α-CsCl (space group Pm3̄m, No. 221) by MACE-MPA-0 (machine-learned potential) → average volume per atom 37.0 Å^3/atom; vs expt.: volume 35.04 Å³/atom (diffraction)
HfVSi (space group F4̄3m, No. 216) by DFT (PBE) → average volume per atom 19.5 Å^3/atom